Computed values

BEEF-vdW predicts that AgCuSb (space group No. 216) ((001) plane strained biaxially by -3%) (remark: without LO-TO splitting) has a highest-frequency Γ mode without LO–TO splitting of 173 cm^-1.
r2SCANh predicts that epsilon-indium(III) sulfide (biaxially strained by -3% in the (11-20) plane, cell otherwise fixed) has a computed VBM–CBM gap of 2.11 eV. Measurements on unstrained In2S3 (beta, tetragonal, I41/amd) find a band gap of 2.0 eV (single crystal, optical absorption).
rVV10 predicts that TaTe2H (space group No. 160) has a wavenumber of the lowest-lying optical phonon at the Brillouin zone centre (negative if imaginary) of 103.8 cm^-1.
DFT (LDA) predicts that Pt5IrGe2Si (space group No. 38) has a volume per atom of 14.9 Å³ per atom.
WC predicts that Mn2PtGe (space group P4/mmm) (-3.6% uniaxial strain along [100]) has a magnetic moment per atom of 1.55 Bohr magnetons per atom.
PET-OMAD-S (machine-learned potential) predicts that Re3Ru5 (space group P-6m2) has a C44 of 149.0 GPa, a VRH Poisson's ratio of 0.290, a polycrystalline longitudinal sound velocity of 5.806 km s⁻¹, a transverse wave speed c_T in a polycrystalline solid of 3.156 km s⁻¹ and a Θ_D (elastic) of 437.3 K.
r2SCAN+D3(BJ) predicts that CaYC4 (space group No. 65) (uniaxial [001] strain of +2%) has a volume per atom of 14.6 Å³ per atom.
DFT-r2SCAN gives TaNb2Mo5 (space group No. 139) ((001) plane strained biaxially by -1%) (remark: without LO-TO splitting) a highest-frequency Γ mode without LO–TO splitting of 263 cm^-1.
DFT-r2SCAN gives HfTiN2O (space group No. 107) a volume per atom of 15.7 Å³ per atom.
DFT-r2SCAN predicts that MgY2Ag (space group No. 123) has a volume per atom of 25.6 Å³ per atom.
DFT-r2SCAN gives Rb2AgAuTe2 (space group No. 187) (remark: without LO-TO splitting) a highest-frequency Γ mode without LO–TO splitting of 139 cm^-1.
DFT-PBEsol predicts that KZn2BS3Cl2 (space group No. 155) has a computed E_g (direct) of 3.080 eV.
DFT-r2SCAN predicts that NaLiCs2S2 (space group C2/m) has a computed VBM–CBM gap of 2.45 eV.
DFT-HSE06 predicts that MgHgTe2 (space group Pmn21) (at 1 GPa) has a distance from mercury to the furthest atom in its first coordination sphere of 2.828 Å and a volume change of -2.424 %.
DFT-PBEsol gives W3V (space group No. 63) an electronic density of states near the Fermi level (within about 0.2 eV) of 0.400 states/eV per atom, a modulus of rigidity (Hill average) of 127.8 GPa, an E_VRH of 334.6 GPa, a VRH Poisson's ratio of 0.309, a polycrystalline longitudinal sound velocity of 5.265 km s⁻¹ and a transverse wave speed c_T in a polycrystalline solid of 2.769 km s⁻¹.
PET-OMat-S (machine-learned potential) gives Mo2WRu3Ni6 (space group No. 12) ((001) plane strained biaxially by -3.6%) a ΔE vs. the undeformed cell of 55.75 meV/atom and a mean in-plane stress (negative in compression) of -21.15 GPa.